Calculated properties

Task: estimate the PBE+D3 result for Li3Bi in P63/mmc (-2.4% uniaxial strain along [0001]).
Answer: electron band mass 0.27 m_e

Task: estimate the PBEsol result for Li4ZrCO6 in C2.
Answer: electron band mass 1.49 m_e

Q: What does r2SCAN give for cubic Sr2MgWO6 (at 2 GPa) (remark: doubtful)?
A: The electron band mass is 1.15 m_e.

Q: What does PBEsol give for Ga2PAs in Cm (+1.6% uniaxial strain along [001])?
A: The electron band mass is 0.15 m_e.

Task: estimate the PBEsol result for La2ZnTiO6 in R-3 (-1% biaxial strain in the (0001) plane) (remark: doubtful).
Answer: electron band mass 3.25 m_e

Task: estimate the PBEsol result for PbTi2SnO6 in P4mm (remark: doubtful).
Answer: electron band mass 0.91 m_e

Q: What does PBE+rVV10L give for spinel ZnAl2S4 (+1.6% uniaxial strain along [110])?
A: The electron band mass is 0.35 m_e.

Task: estimate the LDA result for PbHgS2 in P3m1.
Answer: electron band mass 0.32 m_e

Q: What does PBEsol give for BaSrTi2O6 in P4/mmm (-2.4% uniaxial strain along [110], other dimensions held)?
A: The electron band mass is 0.54 m_e.

Task: estimate the GFN1-xTB (tight binding) result for SnSi4C5 in I-4m2 (+1.8% shear strain between [100] and [001]).
Answer: electron band mass 0.44 m_e

Q: What does RPBE give for Pb2HfTiO6 in Pmm2 (remark: doubtful)?
A: The electron band mass is 1.18 m_e.

Task: estimate the r2SCAN result for Ga2AlAsSb2 in P3m1.
Answer: electron band mass 0.10 m_e

Q: What does r2SCAN give for Cd3Hg3Be5ZnS12 in P31m (-1.5% biaxial strain in the (0001) plane)?
A: The electron band mass is 0.21 m_e.

Q: What does PBEsol give for TiSi3O8 in Cmmm (remark: doubtful)?
A: The electron band mass is 1.84 m_e.

Task: estimate the PBEsol result for SiC in P-6m2 (+1% uniaxial strain along [1-100]).
Answer: electron band mass 0.39 m_e
In experiments on unstrained SiC (α, wurtzite, P63mc), the electron mass is 0.6 m_e.

Task: estimate the r2SCAN result for SrTiO3 in P63/mmc.
Answer: electron band mass 0.69 m_e
In experiments on SrTiO3 (Pm-3m), the electron mass is 1.5 mₑ (a cyclotron mass, at a low temperature, by quantum oscillations, on electron-doped single crystals).